Task: estimate the DFT-PBE result for orthorhombic W₆Mo [Fmmm] (ε_[010] = +1.5%, uniaxial).
Answer: density of states within about 0.2 eV of the Fermi level 0.469 states/eV per atom

Task: estimate the RPBE result for tetragonal TiGe₃O₆ [P4/mmm].
Answer: calculated smallest direct gap 1.993 eV

Q: What does DFT-PBEsol give for BeSc2P2Se [P-6m2]?
A: The volume is 22 Å³ per atom.

Q: What does DFT (LDA) give for L12 TiPt₃ [Pm-3m]?
A: The calculated band gap is 0.0 eV.

Q: What does DFT-r2SCAN give for monoclinic PtNiGe₂ [P2₁/c] (ε_[001] = -3.6%, uniaxial)?
A: The volume is 15 Å³ per atom.

Task: estimate the PBE+D3(BJ) result for tetradymite-type Sb₂SeTe₂ (-1.6% (0001) biaxial strain).
Answer: lowest optical phonon at the zone centre (negative if imaginary) 49.49 cm⁻¹

Task: estimate the DFT-PBE result for tetragonal NdCo₉Si₄ [I4/mcm].
Answer: lattice constant a 7.734 Å and lattice constant c 11.47 Å
Experiment gives it a = 7.788, c = 11.509 Å (tetragonal derivative of NaZn13 type, x-ray diffraction).

Q: What does PET-OMat-S+D3(BJ) (machine-learned potential) give for triclinic ordered ZrBr₂.₅Cl₁.₅ [P1] (-1.2% (010) biaxial strain)?
A: The volume is 30 Å³ per atom.

Q: What does DFT-PBEsol give for V3Co [Pm-3n] (remark: doubtful)?
A: The density of states within about 0.2 eV of the Fermi level is 0.765 states/eV per atom.

Task: estimate the DFT-r2SCAN result for orthorhombic Fe₃Ni₅Pt₈ [Amm2].
Answer: density of states within about 0.4 eV of the Fermi level 0.864 states/eV per atom, spin polarisation near the Fermi level -57.53 % and largest spin moment on one atom 3.326 μB

Task: estimate the rev-vdW-DF2 result for monoclinic W₂Re₂SeTe₇ [Pm].
Answer: volume 25 Å³ per atom

Q: What does TPSS give for a two-dimensional crystal of NiI₂?
A: The net moment is 0.7 μB per atom.

Q: What does MACE-MPA-0 (machine-learned potential) give for Sn4S7Se [R3m]?
A: The shear modulus (Hill average) is 25.12 GPa, the Young's modulus (Hill average) is 61.92 GPa, the elastic constant C11 is 75.24 GPa, the elastic constant C12 is 20.72 GPa, the elastic constant C13 is 17.87 GPa and the elastic constant C33 is 83.69 GPa.

Task: estimate the DFT-r2SCAN result for tetragonal K₂IrMoO₆ [P4/mmm].
Answer: density of states within about 0.2 eV of the Fermi level 0.236 states/eV per atom, spin polarisation near the Fermi level -14.03 % and largest spin moment on one atom 0.419 μB

Task: estimate the DFT-PBEsol result for wurtzite GaP [P6₃mc] (remark: without LO-TO splitting).
Answer: top optical phonon 366 cm⁻¹
Experiment gives GaP (F-43m) a highest zone-centre phonon of 364.2 cm⁻¹ (far-infrared ellipsometry).

Q: What does DFT-PBE give for fcc Sn?
A: The volume is 28 Å³ per atom.
In experiments on Sn (I41/amd), the volume is 27.06 Å³/atom (298 K, diffraction).

Task: estimate the DFT-PBEsol result for tetragonal HgAl₂Te₄ [I-4] (pressurized to 1 GPa).
Answer: volume 31 Å³ per atom

Task: estimate the DFT-r2SCAN result for tetragonal SnBi [I-4m2] (+1.2% (100) biaxial strain).
Answer: volume 31 Å³ per atom

Q: What does AM05 give for cubic Co₃O₄ [Fd-3m] (remark: not the ground state)?
A: The net moment is 0.4 μB per atom.

Q: What does LDA+U give for Pb2ZrTiO6 [Amm2]?
A: The calculated band gap is 2.7 eV.

Q: What does PET-MAD-S 1.6 (machine-learned potential) give for tetragonal Ti₈N₅ [P-4m2] (+0.75% (100) biaxial strain)?
A: The energy relative to the unstrained cell is 1.699 meV/atom and the mean in-plane stress, positive in tension is 3.141 GPa.

Q: What does DFT-r2SCAN give for Cd2HgS3 [Imm2]?
A: The calculated smallest direct gap is 0.908 eV.

Task: estimate the revPBE+D3(BJ) result for trigonal Hg₂Zn₂S₃Se [P3m1].
Answer: shear modulus (Hill average) 17.79 GPa, Young's modulus (Hill average) 48.64 GPa, elastic constant C11 79.90 GPa, elastic constant C12 48.61 GPa, elastic constant C13 45.62 GPa and elastic constant C33 118.3 GPa

Task: estimate the DFT-PBEsol result for rhombohedral KNaNb₂O₆ [R3m] (sheared by +3.6% between the [0001] and [1-100] axes).
Answer: calculated smallest direct gap 1.812 eV

Q: What does DFT-PBEsol give for rock salt ScN [Fm-3m] (remark: without LO-TO splitting)?
A: The top optical phonon is 308 cm⁻¹.
When ScN (Fm-3m) is measured, the highest zone-centre phonon is 340.7 cm⁻¹ (film, spectroscopic ellipsometry).

Task: estimate the PET-OMAD-S (machine-learned potential) result for zinc blende ZnS [F-43m] (uniaxial strain ∥ [001]: +1.6%, transverse dimensions constant) (remark: without LO-TO splitting).
Answer: top optical phonon 272 cm⁻¹
Experiment gives unstrained ZnS (F-43m) a highest zone-centre phonon of 278 cm⁻¹ (at 16 K, by Raman scattering).

Q: What does DFT-PBEsol give for orthorhombic Mn₃Fe₅ [Cmm2]?
A: The energy of formation is 0.0 eV per atom.

Task: estimate the DFT-PBEsol result for wurtzite MgO [P6₃mc] (pressurized to 1.5 GPa) (remark: without LO-TO splitting).
Answer: top optical phonon 545 cm⁻¹
When MgO (rocksalt, Fm-3m) at ambient pressure is measured, the highest zone-centre phonon is 396.5 cm⁻¹ (single crystal, 295 K, infrared reflectance).

Task: estimate the revPBE result for monoclinic BaPTe₃ [P2₁/c] (remark: doubtful).
Answer: hole mass (harmonic mean over directions) 0.707 m_e

Q: What does DFT-PBEsol give for tetragonal TaRuCoPt [P4mm] (remark: doubtful: it includes the strain energy of another functional's geometry)?
A: The energy of formation is -0.1 eV per atom.

Q: What does TPSS give for hcp Ir (remark: without LO-TO splitting)?
A: The top optical phonon is 201 cm⁻¹.

Task: estimate the DFT-PBEsol result for rock salt ScC.
Answer: elastic constant C44 57.09 GPa, Poisson's ratio (Hill average) 0.293, longitudinal speed of sound in a polycrystal 8.417 km/s, transverse speed of sound in a polycrystal 4.556 km/s and elastic Debye temperature 652.7 K